Calculated properties

## IrCo$_{4}$Al$_{7}$ (Pmmm, No. 47)
r2SCAN results
calculated band gap: 0.0 eV

## Ga$_{3}$PAs$_{2}$ (P3m1, No. 156), on the lattice of In3PAs2
HSEsol results
calculated band gap: 0.0 eV

## SrNi2Ge2 (I4/mmm), +2% uniaxial strain along [001]
LDA results
density of states within about 0.2 eV of the Fermi level: 0.643 states/eV per atom
energy relative to the unstrained cell: 1.434 meV/atom
uniaxial stress, positive in tension: 1.326 GPa

## In$_{2}$GaAlAs$_{4}$ (R3m, No. 160)
B3LYP results
calculated smallest direct gap: 0.925 eV

## Sc$_{3}$InN$_{4}$ (C2/m, No. 12), at 3 GPa
PBE results
longest distance from Sc to its first shell of neighbours: 2.284 Å
change in volume: -1.532 %

## SnSi$_{3}$ (R3m, No. 160), +1% uniaxial strain along [11-20]
PBEsol results
calculated band gap: 0.0 eV

## K2GeF6 (P-3m1)
r2SCAN results
volume: 14 Å³/atom
lab value: volume = 14.13 Å³/atom (diffraction)

## ZrNbGe$_{2}$ (Immm, No. 71)
MACE-MPA-0 (machine-learned potential) results
bulk modulus: 149 GPa

## ZrNb$_{3}$Si$_{4}$ (Pm, No. 6)
PBE results
volume: 16 Å³/atom

## ScAuCdAl (F-43m)
PET-OMat-S (machine-learned potential) results
formation energy: -0.4 eV/atom

## NaBaZrBiO$_{6}$ (P4/nmm, No. 129)
PBE results
formation energy: -2.2 eV/atom

## 1T-SnSe2 (P-3m1), +2.25% uniaxial strain along [11-20]
LDA results
volume: 25 Å³/atom
lab value: unstrained SnSe2 (P-3m1): volume = 25.73 Å³/atom (diffraction)

## In$_{2}$PAs (Pmn2$_{1}$, No. 31)
PET-OMat-S (machine-learned potential) results
formation energy: -0.2 eV/atom

## Li$_{2}$AuSn (F$\bar{4}$3m, No. 216), -2.4% biaxial strain in the (111) plane
PBEsol+D3(BJ) results
density of states within about 0.2 eV of the Fermi level: 0.245 states/eV per atom
mean Fermi velocity: 10.51 10⁵ m/s

## BaPb (Cmcm, No. 63)
TPSS results
density of states within about 0.2 eV of the Fermi level: 0.443 states/eV per atom

## NiAs-type CrSb (P6$_{3}$/mmc, No. 194)
PBEsol results
net magnetic moment: 1.3 μB/atom

## Mg$_{4}$TeSe$_{3}$ (R3m, No. 160)
LDA results
volume: 28 Å³/atom

## ZrScAuGa (F-43m)
PET-OMat-S (machine-learned potential) results
lowest optical phonon at the zone centre (negative if imaginary): 58.49 cm⁻¹

## Ga3AlO6 (Cm), +0.75% shear strain between [100] and [010]
PBEsol results
remark: doubtful: the differences between the cells may be largely numerical noise or rounding
hole mass (harmonic mean over directions): 3.193 m_e

## MoSe$_{2}$, nanosheet, -1.5% biaxial strain in its plane
PBEsol results
ionization energy: 5.3 eV

## Ti$_{2}$NbVO$_{8}$ (Cmm2, No. 35)
MACE-MPA-0 (machine-learned potential) results
shear modulus (Hill average): 78.66 GPa
Young's modulus (Hill average): 203.7 GPa

## Sn (Ia$\bar{3}$, No. 206)
GFN1-xTB (tight binding) results
energy relative to the diamond structure: 61.93 meV/atom

## MgZn$_{2}$PSb (P4mm, No. 99)
LDA results
density of states within about 0.2 eV of the Fermi level: 0.290 states/eV per atom

## Pb$_{2}$TiSnO$_{6}$ (I4/m, No. 87), +1% biaxial strain in the (110) plane
HSE06 results
calculated band gap: 3.3 eV

## Mo$_{4}$S$_{7}$Se (P3m1, No. 156)
MACE-MPA-0+D3(BJ) (machine-learned potential) results
shear modulus (Hill average): 42.11 GPa
Young's modulus (Hill average): 107.4 GPa
elastic constant C11: 288.3 GPa
elastic constant C12: 69.59 GPa
elastic constant C13: 18.98 GPa
elastic constant C33: 79.11 GPa

## Mg₂GeHgO₄ (No. 160)
PBE results
calculated band gap: 0.0 eV

## hexagonal FeSe (P63/mmc), +1.5% biaxial strain in the (0001) plane
PBE results
density of states within about 0.2 eV of the Fermi level: 1.072 states/eV per atom
mean Fermi velocity: 3.065 10⁵ m/s
spin polarisation near the Fermi level: -42.89 %
largest spin moment on one atom: 2.392 μB
energy relative to the unstrained cell: 3.262 meV/atom
mean in-plane stress, positive in tension: 2.176 GPa

## SnHg3S4 (P4/mmm)
rev-vdW-DF2 results
density of states within about 0.2 eV of the Fermi level: 0.262 states/eV per atom

## CuZnS$_{2}$ (P$\bar{4}$m2, No. 115), +1% biaxial strain in the (110) plane
PBE results
volume: 19 Å³/atom

## 2H-CuGaO2 (P63/mmc), -1.5% biaxial strain in the (0001) plane, other dimensions held
WC results
remark: without LO-TO splitting
highest zone-center phonon frequency: 777 cm-1
lab value: unstrained CuGaO2 (rhombohedral delafossite, R-3m): highest zone-centre phonon = 729 cm⁻¹ (Raman spectroscopy)

## SnSiO$_{4}$ (Pnc2, No. 30), +1.12% shear strain between [001] and [010]
PBE0 results
calculated band gap: 4.5 eV

## HfTiO$_{4}$ (P$\bar{3}$m1, No. 164)
PBEsol results
density: 2.963 g/cm³
mean distance to the nearest neighbour: 1.845 Å
lattice constant a: 6.113 Å
lattice constant c: 20.12 Å
mean distance from the Hf site to its 4 nearest neighbours: 1.939 Å
lab value: HfTiO4 (Pbcn): density = 7.21 g/cm³